Calculated properties

We ran r2SCAN on ScZr2Zn (space group I4/mmm) and found that its absorptive part of the interband relative permittivity at 0.5 eV is 91, its absorptive part of the interband relative permittivity at 0.75 eV is 56, its absorptive part of the interband relative permittivity at 1 eV is 45, its absorptive part of the interband relative permittivity at 1.25 eV is 35, its absorptive part of the interband relative permittivity at 1.5 eV is 27 and its absorptive part of the interband relative permittivity at 2 eV is 17.

When FePdPt (space group C2/c) is calculated with r2SCAN, the unscreened plasma frequency is 5.01 eV, the rms electron group velocity at EF is 5.15 ×10⁵ m/s, the interconnect figure of merit ρλ is 12.3 ×10⁻¹⁶ Ω m², the ωp,min is 4.75 eV, the max. plasma freq. is 5.16 eV and the resistivity–mean free path product along the best axis is 11.0 ×10⁻¹⁶ Ω m².

When Ca3CrN4 (space group Pmn21) is calculated with r2SCAN, the a-axis hole mass mh,a is 2.8 m_e, the m*h,∥c is 3.3 m_e and the hole eff. mass (b direction) is 4.7 m_e.

When YBiS3 (space group P21/m) is calculated with r²SCAN+rVV10, the elastic constant C46 is 0.4 GPa.

We ran r2SCAN on NiAl2 (space group I4/mmm) and found that its 450 nm reflectance is 35 %, its 550 nm reflectance is 50 %, its 633 nm reflectance is 52 % and its 650 nm reflectance is 54 %.

When SrCaSn (space group P21/m) is calculated with r2SCAN, the effective mass of electrons along the crystallographic b axis is 0.11 m_e, the electron effective mass along [100] is 0.70 m_e and the electron effective mass along c is 1.0 m_e.

When LaNi8Si3 (space group C2/c) is calculated with r2SCAN, the mean atoms-in-molecules (AIM) charge on La is 1.53 e, the mean atoms-in-molecules (AIM) charge on Ni is -0.28 e and the mean atoms-in-molecules (AIM) charge on Si is 0.23 e.

We ran r2SCAN on Ce6Pa4O19 (space group Cm) and found that its density of electronic states at εF is 0.55 per eV per atom.

When RbGdBeTe3 (space group Cmcm) is calculated with r²SCAN+rVV10 shifted to the HSE06 gap, the long-wavelength index of refraction is 2.51, the optical dielectric constant is 6.30, the refractive index at 589 nm is 2.87, the Δn(λ → ∞) is 0.185, the double refraction for 589 nm light is 0.542 and the direct-transition absorption onset at α = 1 × 10⁴ cm⁻¹ is 2.14 eV.

When Y3Ag4Ge4 (space group Immm) is calculated with r2SCAN, the lightness (L*) is 74, the color coordinate a* is 1, the CIELAB yellow-blue coordinate b* is -1 and the C*ab is 2.

When YbIn2 (space group P63/mmc) is calculated with r2SCAN, the lightness (L*) is 85, the color coordinate a* is -2, the CIELAB yellow-blue coordinate b* is 4 and the C*ab is 4.

When HfO2 (space group Pbcn) is calculated with r2SCAN, the shear modulus of elasticity is 82.7 GPa, the Young's modulus (Y) is 217 GPa, the Poisson's ratio (μ) is 0.31, the D_calc is 9.51 g/cm³, the bulk modulus is 187 GPa and the A^U is 0.65. Experiment gives HfO2 (P21/c) a shear modulus of 109.2 GPa (powder, sonic resonance at room temperature). Experiment gives HfO2 (PbCl2 type, Pnma) a bulk modulus of 340 GPa. Experiment gives HfO2 (phase not stated) a Young's modulus of 220 GPa, a Poisson's ratio of 0.2 and a density of 10.108 g/cm³ (X-ray diffraction).